hybrid DFT (HSE06) run on cubic perovskite barium germanate finished: calculated lowest direct bandgap = 0.524 eV
HSEsol run on Sc2Sb2S3Te3, sheet finished: calculated lowest direct bandgap = 1.797 eV
HSEsol run on Al1 Ga4 In2 Sc1 Se12 (P1) finished: calculated lowest direct bandgap = 1.466 eV
PBE0@PBE run on ordered Na₀.₅Li₀.₅S (P6₃/mmc), +1.6% axial strain along [11̄00] at fixed cross-section finished: calculated lowest direct bandgap = 2.719 eV
DFT (PBEsol) run on ferroelectric cesium dihydrogen phosphate, (001)-plane biaxial strain: -0.8% finished: calculated lowest direct bandgap = 5.459 eV
HSE06@PBE run on tetragonal BaO2 (I4/mmm) finished: calculated lowest direct bandgap = 3.970 eV
DFT-LDA run on Ba2 O9 Sr1 Ti3 (Cmmm), at 4 gigapascals finished: calculated lowest direct bandgap = 1.927 eV
GW (G0W0 from PBE) run on Rb2PdC2 (P-3m1) finished: calculated lowest direct bandgap = 2.186 eV [expt.: smallest direct gap 2.77 eV (powder, diffuse reflectance)]
HSE06@PBE run on SnS2 (Fd-3m), -0.5% biaxial strain in the (001) plane finished: calculated lowest direct bandgap = 2.074 eV [expt.: unstrained SnS2 (CdI2 type (C6), P-3m1): smallest direct gap 2.88 eV (direct transition, optical absorption)]
DFT (PBEsol) run on GaAlN2 (P3m1), +2% biaxial strain in the (0001) plane, other dimensions held finished: calculated lowest direct bandgap = 2.567 eV
PW91 run on Au2BiAsO8 (C2) finished: calculated lowest direct bandgap = 1.115 eV
hybrid DFT (HSE06) run on orthorhombic lanthanum dititanate (Cmc2₁) finished: calculated lowest direct bandgap = 4.609 eV [expt.: La2Ti2O7 (monoclinic perovskite, P21): band gap 3.8 eV]
rev-vdW-DF2 run on ordered W₀.₅Mo₀.₅O₃ (Pmn2₁), +2% biaxial strain in (010), no Poisson relaxation finished: calculated lowest direct bandgap = 2.390 eV
HSE06@PBE run on 4H-SiC (P63mc), +0.5% biaxial strain in the (0001) plane finished: calculated lowest direct bandgap = 4.407 eV [expt.: unstrained SiC (3C, F-43m): smallest direct gap 6.0 eV (298 K)]
PW91 run on ordered Cd₀.₂₅Zn₀.₇₅S (P3m1), (0001)-plane biaxial strain: +1% finished: calculated lowest direct bandgap = 1.622 eV [expt.: Cd0.25Zn0.75S (alloy, P63mc): band gap 3.2 eV (film, optical absorption)]
GW (G0W0 from PBE) run on ordered Sn₀.₅Si₀.₅O₂ (Cmmm), (001)-plane biaxial strain: +0.8% finished: calculated lowest direct bandgap = 4.039 eV
hybrid DFT (HSE06) run on Cd1 Cl6 Hg1 K2 (P4/mmm), at 1.5 gigapascals finished: calculated lowest direct bandgap = 3.165 eV
optB88-vdW run on ordered Cd₀.₇₅Hg₀.₂₅Te (Pm) (remark: doubtful: the gap is so narrow that the bands may be crossed or inverted) finished: calculated lowest direct bandgap = 0.143 eV [expt.: Cd0.75Hg0.25Te (alloy, F-43m): optical gap 1.03 eV (film, electrodeposited, annealed at 300 C, optical absorption)]
DFT (PBEsol) run on O6 Sc3 Y1 (R3), +2.4% axial strain along [0001] at fixed cross-section finished: calculated lowest direct bandgap = 4.249 eV
PW91 run on aluminum niobate (P4̄m2) finished: calculated lowest direct bandgap = 2.197 eV
B3LYP run on lead titanate (Amm2) finished: calculated lowest direct bandgap = 3.931 eV
DFT (r2SCAN) run on Br1 I2 Pb1 Rb1 (P4/mmm), at 3 gigapascals finished: calculated lowest direct bandgap = 1.012 eV
DFT (PBEsol) run on Ge1 S1 Se1, two-dimensional (2D) nanosheet (remark: doubtful: the gap is so narrow that the bands may be crossed or inverted) finished: calculated lowest direct bandgap = 0.679 eV
GW (G0W0 from PBEsol) run on cubic barium zirconate (Pm3̄m), (001)-plane biaxial strain: -0.75% finished: calculated lowest direct bandgap = 4.931 eV [expt.: unstrained BaZrO3 (cubic perovskite, Pm-3m): smallest direct gap 4.86 eV (UV-visible transmittance)]
HSE06@PBE run on wurtzite beryllium oxide, (0001)-plane biaxial strain: -1% finished: calculated lowest direct bandgap = 9.681 eV [expt.: unstrained BeO (P63mc): band gap 10.4 eV]
HSE06@PBE run on BaPbZr2O6 (Amm2) finished: calculated lowest direct bandgap = 5.102 eV
PBE0@PBE run on ordered Cd₀.₅Zn₀.₅S (Cm), under +1.8% shear between [100] and [010] finished: calculated lowest direct bandgap = 3.281 eV
PBEsol+D3(BJ) run on Ga8Te2Se3S3 (Cm) finished: calculated lowest direct bandgap = 0.855 eV
HSE06@PBE run on InGaPAs (R3m), +0.5% biaxial strain in the (0001) plane finished: calculated lowest direct bandgap = 0.637 eV
TPSS run on indium(I) bromide (Pm3̄m) finished: calculated lowest direct bandgap = 0.914 eV [expt.: InBr (Cmcm): smallest direct gap 2.33 eV (2 K, polarised reflection)]
GW (G0W0 from PBEsol) run on Al1 In5 P6 (P4̄m2), at 6 gigapascals finished: calculated lowest direct bandgap = 1.975 eV
PBE0@PBE run on ordered ZnS₀.₅Se₀.₅ (P4̄m2), (100)-plane biaxial strain: -1.5% finished: calculated lowest direct bandgap = 3.486 eV